r²SCAN+rVV10 run on Pb3SSeTe [P3m1, #156] finished: GH = 29.65 GPa, Young's modulus (Voigt–Reuss–Hill average) = 74.85 GPa, elastic constant C11 = 90.41 GPa, elastic constant C12 = 27.52 GPa, elastic constant C13 = 40.57 GPa
PET-OMat-S (machine-learned potential) run on AgAu3 [Pm-3m], on the lattice of CuAu3 finished: GH = 31.00 GPa, Young's modulus (Voigt–Reuss–Hill average) = 88.24 GPa, elastic constant C11 = 212.7 GPa, elastic constant C12 = 181.6 GPa, elastic constant C44 = 49.04 GPa, Voigt-Reuss-Hill Poisson ratio ν_VRH = 0.423
MACE-MPA-0+D3(BJ) (machine-learned potential) run on Ge2ZrSnO6 [R3m, #160] finished: GH = 39.67 GPa, Young's modulus (Voigt–Reuss–Hill average) = 106.0 GPa, elastic constant C11 = 211.7 GPa, elastic constant C12 = 114.0 GPa, elastic constant C13 = 65.26 GPa, elastic constant C33 = 121.3 GPa
MACE-MPA-0 (machine-learned potential) run on BiMg2Sb3O12 [Cmm2, #35] finished: GH = 80.47 GPa, Young's modulus (Voigt–Reuss–Hill average) = 204.4 GPa, Voigt-Reuss-Hill Poisson ratio ν_VRH = 0.270, longitudinal sound speed in the polycrystalline material = 6.389 km/s, transverse elastic wave velocity in the polycrystal = 3.584 km/s, ΘD (elastic) = 518.7 K
PBE+D3(BJ) run on TiSSe [P3m1], on the lattice of SnSSe finished: GH = 13.06 GPa, Young's modulus (Voigt–Reuss–Hill average) = 27.15 GPa, elastic constant C11 = 58.31 GPa, elastic constant C12 = 9.73 GPa, elastic constant C13 = -3.36 GPa
SevenNet-l3i5 (machine-learned potential) run on AlZrHfN3 [P3m1, #156] finished: GH = 104.4 GPa, Young's modulus (Voigt–Reuss–Hill average) = 276.5 GPa, elastic constant C11 = 406.1 GPa, elastic constant C12 = 217.6 GPa, elastic constant C13 = 175.1 GPa, elastic constant C33 = 419.8 GPa
WC run on hexagonal cadmium selenide finished: GH = 14.88 GPa, Young's modulus (Voigt–Reuss–Hill average) = 40.80 GPa, energy relative to zinc blende = 1.21 meV/atom [experiment: shear modulus = 15 GPa (polycrystal, 298 K), Young's modulus = 50 GPa]
DFT (r2SCAN) run on HgCs2Se [Fm-3m, #225], at the lattice parameters of Cs2HgTe finished: GH = 5.25 GPa, Young's modulus (Voigt–Reuss–Hill average) = 12.92 GPa, elastic constant C11 = 14.51 GPa, elastic constant C12 = 4.67 GPa, elastic constant C44 = 5.49 GPa
PET-OMat-S (machine-learned potential) run on Ga3La [Pm-3m, #221] finished: GH = 28.41 GPa, Young's modulus (Voigt–Reuss–Hill average) = 73.59 GPa, elastic constant C11 = 89.88 GPa, elastic constant C12 = 44.91 GPa, elastic constant C44 = 33.22 GPa, highest zone-center phonon frequency of the computed cell = 160.9 cm-1
DFT (PBEsol) run on Al2NP [R3m, #160] finished: GH = 45.25 GPa, Young's modulus (Voigt–Reuss–Hill average) = 119.5 GPa, elastic constant C11 = 164.1 GPa, elastic constant C12 = 71.84 GPa, elastic constant C13 = 73.59 GPa, elastic constant C33 = 253.4 GPa
MACE-MPA-0 (machine-learned potential) run on rock-salt scandium monosulfide [Fm-3m, #225] finished: GH = 62.18 GPa, Young's modulus (Voigt–Reuss–Hill average) = 155.8 GPa, elastic constant C11 = 262.7 GPa, elastic constant C12 = 26.53 GPa, elastic constant C44 = 39.27 GPa, Voigt-Reuss-Hill Poisson ratio ν_VRH = 0.253
DFT (LDA) run on ordered Sc0.5Al0.5N [P4/mmm, #123] finished: GH = 187.0 GPa, Young's modulus (Voigt–Reuss–Hill average) = 445.7 GPa, elastic constant C11 = 512.0 GPa, elastic constant C12 = 77.11 GPa, elastic constant C13 = 138.7 GPa
DFT (PBE) run on SnGeS2 [P4/mmm] finished: GH = 36.64 GPa, Young's modulus (Voigt–Reuss–Hill average) = 90.73 GPa, elastic constant C11 = 104.0 GPa, elastic constant C12 = 53.95 GPa, elastic constant C13 = 14.77 GPa, elastic constant C33 = 144.7 GPa
MACE-MPA-0 (machine-learned potential) run on Ir2Ni2GeSi [P-6m2] finished: GH = 65.64 GPa, Young's modulus (Voigt–Reuss–Hill average) = 181.8 GPa, elastic constant C11 = 359.4 GPa, elastic constant C12 = 270.6 GPa, elastic constant C13 = 174.0 GPa, elastic constant C33 = 413.1 GPa
SevenNet-l3i5 (machine-learned potential) run on elemental silver [Fm-3m, #225] finished: GH = 21.59 GPa, Young's modulus (Voigt–Reuss–Hill average) = 60.12 GPa, elastic constant C11 = 111.1 GPa, elastic constant C12 = 84.25 GPa, elastic constant C44 = 29.71 GPa [experiment: shear modulus = 30 GPa (bulk), Young's modulus = 79 GPa (polycrystal, 291 K, worked, static or longitudinal vibrations), C11 = 124 GPa (A1, single crystal, 298 K, adiabatic), C12 = 97.3 GPa, C44 = 45.4 GPa (fcc, single crystal, 298 K, adiabatic)]
DFT (PBE) run on MgO [F-43m] finished: GH = 47.17 GPa, Young's modulus (Voigt–Reuss–Hill average) = 124.5 GPa, elastic constant C11 = 143.3 GPa, elastic constant C12 = 101.4 GPa, elastic constant C44 = 80.50 GPa [experiment: MgO (periclase, Fm-3m): shear modulus = 130.8 GPa (single crystal, 298 K, Hill average from single-crystal moduli); MgO (phase not stated): Young's modulus = 316 GPa (ceramic, 298 K, dense, single-phase)]
PET-OMat-S (machine-learned potential) run on HfCr2N3 [I4/mmm] finished: GH = 98.62 GPa, Young's modulus (Voigt–Reuss–Hill average) = 254.1 GPa, elastic constant C11 = 363.0 GPa, elastic constant C12 = 128.6 GPa, elastic constant C13 = 95.86 GPa, elastic constant C33 = 433.1 GPa
PET-MAD-S 1.6 (machine-learned potential) run on trigonal selenium finished: GH = 4.49 GPa, Young's modulus (Voigt–Reuss–Hill average) = 11.22 GPa, elastic constant C11 = 6.04 GPa, elastic constant C12 = 1.99 GPa, elastic constant C13 = 6.06 GPa, elastic constant C33 = 59.15 GPa [experiment: shear modulus = 6.46 GPa (gray), Young's modulus = 24 GPa, C11 = 18.7 GPa (hexagonal, single crystal, 300 K), C12 = 6.6 GPa (single crystal), C13 = 26.2 GPa (hexagonal, single crystal, 300 K), C33 = 74.1 GPa]
DFT (PBE) run on AlGa2ScO6 [R3, #146], at the lattice parameters of ScIn2AlO6 finished: GH = 49.04 GPa, Young's modulus (Voigt–Reuss–Hill average) = 128.8 GPa, elastic constant C11 = 217.7 GPa, elastic constant C12 = 99.99 GPa, elastic constant C13 = 58.77 GPa
Stillinger-Weber (force field) run on Cd2Zn2SSe3 [Pm] finished: GH = 34.13 GPa, Young's modulus (Voigt–Reuss–Hill average) = 87.15 GPa, Voigt-Reuss-Hill Poisson ratio ν_VRH = 0.277, longitudinal sound speed in the polycrystalline material = 4.563 km/s, transverse elastic wave velocity in the polycrystal = 2.536 km/s, ΘD (elastic) = 289.8 K
SevenNet-l3i5 (machine-learned potential) run on Ba2NbSnO6 [P4/mmm] finished: GH = 78.66 GPa, Young's modulus (Voigt–Reuss–Hill average) = 197.2 GPa, elastic constant C11 = 260.6 GPa, elastic constant C12 = 62.99 GPa, elastic constant C13 = 77.75 GPa, elastic constant C33 = 242.5 GPa
MACE-MPA-0 (machine-learned potential) run on ZnSiSe3 [R3c, #161], at the lattice parameters of ZnSiS3 finished: GH = 23.95 GPa, Young's modulus (Voigt–Reuss–Hill average) = 68.37 GPa, elastic constant C11 = 200.4 GPa, elastic constant C12 = 141.7 GPa, elastic constant C13 = 129.2 GPa, elastic constant C33 = 212.8 GPa
PET-OMat-S (machine-learned potential) run on ordered W0.5Mo0.5Si2 [P2, #3] finished: GH = 130.3 GPa, Young's modulus (Voigt–Reuss–Hill average) = 322.6 GPa, Voigt-Reuss-Hill Poisson ratio ν_VRH = 0.238, longitudinal sound speed in the polycrystalline material = 6.884 km/s, transverse elastic wave velocity in the polycrystal = 4.037 km/s, ΘD (elastic) = 558.6 K
PET-OMAD-S (machine-learned potential) run on TaVC2 [P-6m2] finished: GH = 147.7 GPa, Young's modulus (Voigt–Reuss–Hill average) = 383.3 GPa, elastic constant C11 = 552.4 GPa, elastic constant C12 = 170.2 GPa, elastic constant C13 = 213.6 GPa, elastic constant C33 = 547.5 GPa